DFT results

Experiment gives YNbO4 (C2/c) a volume of 12.22 Å³/atom (diffraction). monoclinic yttrium orthoniobate was studied in MACE-MPA-0 (machine-learned potential), where its atomic volume equals 12.9 Å3/atom.

Experimentally, IrO2 (P42/mnm) has a volume of 10.68 Å³/atom (diffraction). IrO2 in P42/mnm was studied in r²SCAN, where its atomic volume equals 10.6 Å3/atom.

Within N12-SX, Ba2AlNbO6 in Fm-3m is found to have an atomic volume of 12.6 Å3/atom.

molybdenum silicide (Mo3Si4) in I4/mmm was studied in optPBE-vdW, where its atomic volume equals 14.1 Å3/atom.

Within LAK, intermetallic Mg6AgZn in I4/mmm is found to have an atomic volume of 20.3 Å3/atom.

intermetallic NbW4Mo in C2/m (P = 4 GPa) was studied in GGA-PBEsol, where its atomic volume equals 15.7 Å3/atom.

iridium palladium oxide (IrPdO4) in Cmmm (biaxial ε_∥ = +2.25%, (001) plane) was studied in HSE, where its atomic volume equals 10.8 Å3/atom.

VAl2 in P6/mmm was studied in SevenNet-l3i5 (machine-learned potential), where its atomic volume equals 14.7 Å3/atom.

Within MS2, lithium hexafluorotantalate (LiTaF6) in Fm-3m is found to have an atomic volume of 15.3 Å3/atom.

Bi1 Cd1 I1 O2 in I4mm was studied in AM05, where its atomic volume equals 20.6 Å3/atom.

Within r²SCAN, potassium indium silicide (KInSi) in P-6m2 is found to have an atomic volume of 31.5 Å3/atom.

hafnium iridium silicide (Hf2IrSi2) in Immm was studied in r2SCAN+rVV10, where its atomic volume equals 16.1 Å3/atom.

Within GGA-PBEsol, Mg3Zn3S4Te2 in P3m1 is found to have an atomic volume of 23.8 Å3/atom.

Within GGA-PBEsol, intermetallic Nb5Mo3 in P4/mmm (P = 1.5 GPa) is found to have an atomic volume of 16.5 Å3/atom.

Within GGA-PBEsol, ordered MgS0.8Te0.2 in I-4m2 is found to have an atomic volume of 24.4 Å3/atom.

Within r2SCAN+SOC, intermetallic Ta3Ru in Fm-3m is found to have an atomic volume of 16.6 Å3/atom.